DFT results

As measured, NaInO2 (R-3m) has a band gap of 3.9 eV (rhombohedral delafossite, powder, diffuse reflectance spectroscopy). With B3LYP, we obtain for sodium indate in R-3m (on the r2SCAN structure) a calculated smallest direct gap of 4.00 eV.
With revPBE+D3, we obtain for sodium chlorate in P2_13 a calculated smallest direct gap of 5.62 eV.
Experiment gives LuMnO3 (P63cm) a smallest direct gap of 1.5 eV (film, direct Tauc plot). Calculations on lutetium manganite in P6_3cm with HSEsol yield a calculated smallest direct gap of 2.66 eV.
With hybrid DFT (HSE06), we obtain for KAg2SbS3 in P-1 a calculated smallest direct gap of 2.70 eV.
Experimentally, Tl2S (R3) has a band gap of 1.12 eV (anti-CdI2-type superstructure, optical absorption). With evGW0, we obtain for Tl2S in R3 (on the r2SCAN+rVV10 structure) a calculated smallest direct gap of 1.73 eV.
Calculations on phosphorus pentaselenide in P2_1/c with SCAN yield a calculated smallest direct gap of 1.55 eV.
With PBE0, we obtain for GaBr3 in P21/c a calculated smallest direct gap of 5.59 eV.
Calculations on ferroelectric tin thiohypodiphosphate (on the r2SCAN structure) with G0W0 from HSE06 yield a calculated smallest direct gap of 3.51 eV.
Calculations on Rb2AgVS4 (rubidium silver vanadium sulfide) in Fddd with DFT (r2SCAN) yield a calculated smallest direct gap of 1.69 eV.
In the lab, Ba2YInTe5 (Cmc21) shows a band gap of 1.36 eV (powder, diffuse reflectance). With HSE06 with spin-orbit coupling, we obtain for Ba2YInTe5 (barium yttrium indium telluride) in Cmc2_1 (on the r2SCAN+rVV10 structure) a calculated smallest direct gap of 1.14 eV.
With hybrid DFT (HSE06), we obtain for BaSm2Ti4O12 (barium samarium titanium oxide) in Pm (remark: 4f levels left out) a calculated smallest direct gap of 3.85 eV.
Measurements on Be2SiO4 (R-3) find a band gap of 8.5 eV (single crystal, 300 K, estimate from VUV reflection and luminescence excitation spectra). With PBE0, we obtain for Be2SiO4 in R-3 a calculated smallest direct gap of 8.73 eV.
When Bi2Mo2O9 (P21/c) is measured, the optical gap is 2.7 eV (direct transition assumed, diffuse reflectance Tauc plot). Calculations on Bi2Mo2O9 in P21/c with r2SCANh yield a calculated smallest direct gap of 3.80 eV.
When Ga2Se3 (Cc) is measured, the band gap is 2.28 eV (optical absorption edge). Calculations on beta-Ga2Se3 in Cc (on the r2SCAN structure) with QSGW with the vertex yield a calculated smallest direct gap of 2.63 eV.
Calculations on green phase CuTm2BaO5 with HSEsol (remark: 4f levels left out) yield a calculated smallest direct gap of 3.70 eV.
Calculations on Pb3Bi(PO4)3 in Cc with DFT (PBEsol) yield a calculated smallest direct gap of 3.74 eV.
Calculations on BaSn2S5 in Pccn with AM05 yield a calculated smallest direct gap of 1.70 eV.
As measured, CsBr (Pm-3m) has a band gap of 7.3 eV (CsCl type, mostly low-temperature values). Calculations on B2 cesium bromide (on the r2SCAN+rVV10 structure) with G0W0 from HSE06 yield a calculated smallest direct gap of 7.57 eV.
Calculations on calcium carbide in I4/mmm with HSEsol yield a calculated smallest direct gap of 3.63 eV.
Experiment gives FeSi (P213) a smallest direct gap of 0.07 eV (cubic FeSi (B20), single crystal, 7 K, spectroscopic ellipsometry). With B3LYP, we obtain for B20 iron monosilicide a calculated smallest direct gap of 0.69 eV.
Measurements on CdYb2S4 (Fd-3m) find a band gap of 2.4 eV (powder, 300 K, optical). With HSEsol, we obtain for CdYb2S4 thiospinel a calculated smallest direct gap of 1.98 eV.
Calculations on delafossite copper indium oxide in R-3m with vdW-DF2 yield a calculated smallest direct gap of 0.44 eV.
Experimentally, BaV2O5(SeO3) (Pnma) has a band gap of 2.13 eV (powder, UV-vis diffuse reflectance). Calculations on BaV2O5(SeO3) in Pnma (on the r2SCAN structure) with PBEsol-1/2 yield a calculated smallest direct gap of 2.31 eV.
Experiment gives CaSiN2 (Pbca) an optical gap of 4.16 eV (orthorhombic, powder, diffuse reflection spectrum). Calculations on orthorhombic calcium silicon nitride with vdW-DF3-opt2 yield a calculated smallest direct gap of 3.50 eV.